WC gives ordered W0.6Mo0.4N (space group No. 8) (biaxially strained by +1% in the (100) plane, cell otherwise fixed) a DOS within ~0.2 eV of EF of 0.518 states/eV per atom.

PBEsol predicts that Mo1 W2 (space group No. 69) (uniaxial strain ε = -0.75% along [010]) has a DOS within ~0.2 eV of EF of 0.492 states/eV per atom, a mean Fermi speed of 7.881 10⁵ m/s, a strain energy of 1.146 meV/atom and a uniaxial stress σ (positive in tension) of -2.893 GPa.

r2SCAN predicts that a sheet of W2S3Se (-1% uniaxial strain in its plane, at right angles to a shortest lattice vector) (remark: doubtful) has an IP of 5.5 eV.

LDA gives ilmenite-type MnSnO3 (space group No. 148) ((0001)-plane biaxial strain: +3%) a total magnetic moment per atom of 0.0 μ_B/atom.

PBE predicts that CuPt-ordered Ga0.5Al0.5As (remark: without LO-TO splitting) has an ω_max(Γ) of 348 cm^-1.

MACE-MPA-0 (machine-learned potential) predicts that β′-MoO3 ((001)-plane biaxial strain: +1%) (remark: doubtful) has a strain energy of 0.454 meV/atom and an average in-plane stress (tensile positive) of 0.513 GPa.

PBEsol predicts that ordered Mg0.5Hg0.5O (space group No. 156) has an E_form of -1.4 eV per atom.

Measurements on Bi1 Sb3 Te6 (alloy, R-3m) find a band gap of 0.17 eV (FTIR absorption edge). PBE+D3(BJ) predicts that Bi1 Sb3 Te6 (space group No. 6) has a calculated energy gap of 0.0 eV.